* Hg2SiTe4 (I-42m): LDA elastic constant C13 26.58 GPa, elastic constant C33 37.87 GPa, elastic constant C44 21.59 GPa, Poisson's ratio (Hill average) 0.305, longitudinal speed of sound in a polycrystal 2.657 km/s, transverse speed of sound in a polycrystal 1.408 km/s
* ZnHfN2 (R-3m): PBEsol elastic constant C13 104.0 GPa, elastic constant C33 326.7 GPa, elastic constant C44 21.30 GPa, Poisson's ratio (Hill average) 0.385
* MgCd2Zn3Se6 (P3m1): PBEsol elastic constant C13 37.51 GPa, elastic constant C33 100.1 GPa, elastic constant C44 16.26 GPa, Poisson's ratio (Hill average) 0.342, longitudinal speed of sound in a polycrystal 4.013 km/s, transverse speed of sound in a polycrystal 1.966 km/s
* Zr2AlN (R-3m): r2SCAN elastic constant C13 93.15 GPa, elastic constant C33 234.8 GPa, elastic constant C44 84.43 GPa, Poisson's ratio (Hill average) 0.254, longitudinal speed of sound in a polycrystal 6.762 km/s, transverse speed of sound in a polycrystal 3.881 km/s
* Sr2SbCl (R-3m): AM05 elastic constant C13 18.84 GPa, elastic constant C33 27.88 GPa, elastic constant C44 18.07 GPa, Poisson's ratio (Hill average) 0.268, longitudinal speed of sound in a polycrystal 3.365 km/s, transverse speed of sound in a polycrystal 1.895 km/s
* MgCuZn2 (P4/mmm): PBEsol elastic constant C13 73.47 GPa, elastic constant C33 80.76 GPa, elastic constant C44 68.88 GPa, Drude plasma energy (mean over directions) 7.862 eV, Drude plasma energy (in the basal plane) 8.037 eV, Drude plasma energy (along c) 7.502 eV
* Mg2Al2S3Te2 (P-3m1): rVV10 elastic constant C13 14.23 GPa, elastic constant C33 57.93 GPa, elastic constant C44 12.77 GPa, Poisson's ratio (Hill average) 0.271
* CuAgZnSiS4 (I-4): PBEsol elastic constant C13 70.68 GPa, elastic constant C33 108.5 GPa, elastic constant C44 37.86 GPa, Poisson's ratio (Hill average) 0.346, longitudinal speed of sound in a polycrystal 5.273 km/s, transverse speed of sound in a polycrystal 2.559 km/s
* TiAu3In2 (P4/mmm): PBEsol elastic constant C13 106.1 GPa, elastic constant C33 128.6 GPa, elastic constant C44 8.42 GPa, largest spin moment on one atom 0.682 μB, Drude plasma energy (mean over directions) 5.059 eV, Drude plasma energy (in the basal plane) 5.334 eV
* hcp Rh (P63/mmc): PBEsol elastic constant C13 200.0 GPa, elastic constant C33 508.5 GPa, elastic constant C44 85.41 GPa, Poisson's ratio (Hill average) 0.321, longitudinal speed of sound in a polycrystal 6.016 km/s, transverse speed of sound in a polycrystal 3.090 km/s; vs experiment: Rh (Fm-3m): Poisson's ratio 0.26 (polycrystal, 295 K), longitudinal speed of sound 6 km/s, transverse speed of sound 3470 m/s
* VMn3Ga2C2 (P3m1): PBEsol elastic constant C13 132.1 GPa, elastic constant C33 329.7 GPa, elastic constant C44 125.5 GPa, largest spin moment on one atom 1.954 μB, Poisson's ratio (Hill average) 0.258, longitudinal speed of sound in a polycrystal 6.870 km/s
* Ba2Mg2P2O (I4/mmm): GAM elastic constant C13 14.54 GPa, elastic constant C33 36.72 GPa, elastic constant C44 22.11 GPa, Poisson's ratio (Hill average) 0.174, longitudinal speed of sound in a polycrystal 4.258 km/s, transverse speed of sound in a polycrystal 2.674 km/s
* CaLi4P2 (R-3m): PBEsol elastic constant C13 13.38 GPa, elastic constant C33 95.30 GPa, elastic constant C44 32.81 GPa, Poisson's ratio (Hill average) 0.165, longitudinal speed of sound in a polycrystal 7.257 km/s, transverse speed of sound in a polycrystal 4.597 km/s
* Cu2GaBSe4 (I-4): PBEsol elastic constant C13 67.15 GPa, elastic constant C33 117.1 GPa, elastic constant C44 50.91 GPa, Poisson's ratio (Hill average) 0.298, longitudinal speed of sound in a polycrystal 4.859 km/s, transverse speed of sound in a polycrystal 2.604 km/s
* AuAgCu (I4mm): PBEsol elastic constant C13 142.8 GPa, elastic constant C33 159.2 GPa, elastic constant C44 64.90 GPa, Drude plasma energy (mean over directions) 8.277 eV, Drude plasma energy (in the basal plane) 8.364 eV, Drude plasma energy (along c) 8.100 eV
* AgAlTe2 (P-4m2): SG4 elastic constant C13 43.46 GPa, elastic constant C33 66.40 GPa, elastic constant C44 19.68 GPa, Poisson's ratio (Hill average) 0.363, longitudinal speed of sound in a polycrystal 3.603 km/s, transverse speed of sound in a polycrystal 1.672 km/s
* Ba4Mn4Sn3Ge (I4mm): PBEsol (remark: not the ground state) elastic constant C13 20.09 GPa, elastic constant C33 43.71 GPa, elastic constant C44 13.64 GPa, largest spin moment on one atom 3.612 μB, Poisson's ratio (Hill average) 0.258, longitudinal speed of sound in a polycrystal 3.112 km/s
* TiSi2C3 (P3m1): PBEsol elastic constant C13 98.28 GPa, elastic constant C33 405.4 GPa, elastic constant C44 24.74 GPa, Poisson's ratio (Hill average) 0.339
* In2AlP2As (I-4m2): SG4 elastic constant C13 55.79 GPa, elastic constant C33 94.51 GPa, elastic constant C44 41.86 GPa, Poisson's ratio (Hill average) 0.301, Vickers hardness (empirical estimate) 4.864 GPa, longitudinal speed of sound in a polycrystal 5.022 km/s
* ordered Ge0.5Sn0.5S2 (I-4): PBEsol elastic constant C13 19.40 GPa, elastic constant C33 33.07 GPa, elastic constant C44 18.83 GPa, Poisson's ratio (Hill average) 0.249, longitudinal speed of sound in a polycrystal 2.959 km/s, transverse speed of sound in a polycrystal 1.710 km/s
* ordered YGa0.5Al0.5 (P4/mmm): PBEsol elastic constant C13 61.02 GPa, elastic constant C33 88.56 GPa, elastic constant C44 62.76 GPa, Drude plasma energy (mean over directions) 3.892 eV, Drude plasma energy (in the basal plane) 3.917 eV, Drude plasma energy (along c) 3.842 eV
* Mg2Cd2HgTe5 (R3m): PBEsol elastic constant C13 26.86 GPa, elastic constant C33 61.93 GPa, elastic constant C44 11.06 GPa, Poisson's ratio (Hill average) 0.352, longitudinal speed of sound in a polycrystal 3.228 km/s, transverse speed of sound in a polycrystal 1.544 km/s
* CsScSeTe (R3m): PBEsol elastic constant C13 23.11 GPa, elastic constant C33 77.34 GPa, elastic constant C44 24.38 GPa, Poisson's ratio (Hill average) 0.253, longitudinal speed of sound in a polycrystal 3.592 km/s, transverse speed of sound in a polycrystal 2.066 km/s
* MgRh2Al (P4/mmm): HSE06 elastic constant C13 98.39 GPa, elastic constant C33 262.9 GPa, elastic constant C44 98.51 GPa, Poisson's ratio (Hill average) 0.253, longitudinal speed of sound in a polycrystal 6.145 km/s, transverse speed of sound in a polycrystal 3.533 km/s